Calculated properties

Formula & Symmetry & System & Theory & Remark & Result & experimental value \\
\hline
4H-GaSe & - & free-standing 2D crystal, 3 layers & HSE06@PBE & - & IP 5.66 eV & GaSe (P-6m2): ionisation energy 5.4 eV (ultraviolet photoemission in ultrahigh vacuum) \\
rhombohedral Al$_4$P$_2$AsSb (11-20) & #160 & 8.0 Å film & revPBE+D3(BJ) & - & calculated bandgap 0.91 eV & - \\
hexagonal NbS$_2$ & #194 & - & rev-vdW-DF2 & doubtful & DOS within ~0.4 eV of E$_F$ 0.681 states/eV per atom & - \\
monoclinic HfTi$_3$N$_4$ (010) & #12 & 6.1 Å film & LDA & - & DOS within ~0.2 eV of E$_F$ 0.474 states/eV per atom & - \\
trigonal Al$_3$NPAs (11-20) & #156 & 7.3 Å film & HSEsol & - & calculated lowest direct bandgap 2.054 eV & - \\
tetragonal Hf$_2$Pd (110) & #139 & 9.2 Å film & PBE & - & work function Φ 3.90 eV & - \\
tetragonal Ta$_4$Co$_8$AlAg$_3$ & #139 & - & PET-OMat-S (machine-learned potential) & - & shear modulus (VRH average) 73.54 GPa; VRH Young's modulus 195.9 GPa; maximum zone-centre phonon frequency ω$_{max}$ of the modelled cell 349.7 cm^-1; mixing energy relative to TaCo$_2$Ag and TaCo$_2$Al in the P4/mmm structure -9.259 meV atom⁻¹ & - \\
trigonal Ga$_2$AlN$_3$ (11-20) & #156 & 4.7 Å film & SevenNet-0+D3(BJ) (machine-learned potential) & - & surface formation energy 2.21 J m-2 & - \\
orthorhombic HInO$_2$ & #31 & - & revPBE+D3(BJ) & - & calculated bandgap 2.36 eV & optical gap 3.7 eV (at an unstated temperature, by diffuse reflectance, on a powder) \\
hexagonal Mn$_3$Ge (0001) & #194 & 8.2 Å film & PBEsol & - & surface formation energy 2.24 J m-2 & - \\
monoclinic Mg$_2$Cd$_2$S$_2$TeSe & #6 & - & PET-MAD-S 1.6+D3(BJ) (machine-learned potential) & - & transverse wave speed c$_T$ in a polycrystalline solid 1.955 km/s; θ$_D$^el 219.0 K & - \\
triclinic NaAg$_4$Cl$_5$ & #2 & - & PBE & - & volume 22.2 Å³/atom & - \\
rhombohedral AgBiAsI (11-20) & #160 & 6.2 Å film & HSE06+D3(BJ) & doubtful: the cells may differ in a second way, such as a distortion that only some of them made, so their differences needn't come from the stated change & calculated bandgap 0.00 eV & - \\
orthorhombic W$_2$GeSi$_3$ (010) & #38 & 6.9 Å film & rev-vdW-DF2 & doubtful & DOS within ~0.2 eV of E$_F$ 0.644 states/eV per atom & - \\
tetragonal Sc$_2$O$_2$Se & #139 & neutral Sc-site vacancy (V$_{Sc}$), 45-atom cell, from the pure elements & revPBE & doubtful: it includes the strain energy of another functional's geometry & formation enthalpy 7.99 eV & - \\
Mg2Zn3S4Se & R3m & neutral Zn vacancy (site 3 of 3), 40-atom cell, from the pure elements & PET-OMat-S (machine-learned potential) & - & formation enthalpy 3.68 eV & - \\
Cu6Ir3Pt & P-6m2 & Pb substituting for Pt, 14.3% Pb & r²SCAN & - & DOS within ~0.4 eV of E$_F$ 0.758 states/eV per atom & - \\
tetragonal LaRhSi$_3$ (100) & #107 & 8.6 Å film & PBE & - & work function Φ 3.95 eV & - \\
cubic MgNi$_2$Ga (110) & #225 & 8.3 Å film & LDA & doubtful: it includes the strain energy of another functional's geometry & surface formation energy 1.48 J m-2 & - \\
NaGaTe2(101) & I4/mcm, tetragonal & t_film = 15.5 Å & LDA & - & CBM depth below vacuum 4.46 eV & - \\
hexagonal Ag$_2$O & - & Hg-for-Ag substitution (Hg$_{Ag}$), 1 in 18 & r2SCAN+D3(BJ) & - & DOS within ~0.4 eV of E$_F$ 0.497 states/eV per atom & - \\
GeSiCSn & P3m1 & - & PET-OMat-S (machine-learned potential) & - & volume 19.0 Å³/atom & - \\
ZrTi3O8 & Pm & neutral O vacancy (site 8 of 8), 24-atom cell, from the pure elements & r2SCAN+rVV10 & doubtful: it includes the strain energy of another functional's geometry & formation enthalpy 5.62 eV & - \\
trigonal TaWMoP$_3$ & #156 & As-for-P substitution (As$_{P}$) (next to 3 Ta and 3 W), 1 in 12 & PBEsol & doubtful: it includes the strain energy of another functional's geometry & ΔE$_{sub}$ 1.03 eV & - \\
Pb4SnS2Se3 & C2/m & neutral O interstitial, 30-atom cell, from the pure elements & r²SCAN & - & formation enthalpy -0.42 eV & - \\
RhCu & P-6m2 & - & LDA & - & DOS within ~0.4 eV of E$_F$ 1.256 states/eV per atom; DOS spin polarization near E$_F$ -3.95 %; largest single-site spin moment (m$_{max}$) 0.100 μ_B & - \\
trigonal CrFe$_2$ (10-10) & #164 & 3.4 Å film & PBEsol & doubtful & work function Φ 4.66 eV & - \\
orthorhombic TiIrO$_4$ & #65 & neutral antisite Ir on the Ti sublattice (Ir$_{Ti}$), 24-atom cell & PBEsol & - & DOS within ~0.4 eV of E$_F$ 0.374 states/eV per atom & - \\
monoclinic WMoTe$_4$ & #8 & free-standing 2D crystal, 2 layers & HSE06 & - & calculated lowest direct bandgap 1.520 eV & - \\
trigonal WMoSe$_3$Te & #156 & - & rev-vdW-DF2 & - & calculated largest E$_g$ near the Fermi energy 0.712 eV; calculated E$_{LUMO}$ − E$_{HOMO}$ 0.712 eV & - \\
Sc2YAlO6 & Cm & neutral Al-on-Sc antisite (site 2 of 2), 30-atom cell, from the pure elements & LDA & doubtful: it includes the strain energy of another functional's geometry & formation enthalpy 1.79 eV & - \\
face-centered cubic Al & - & - & LDA & doubtful & DOS within ~0.4 eV of E$_F$ 0.372 states/eV per atom & - \\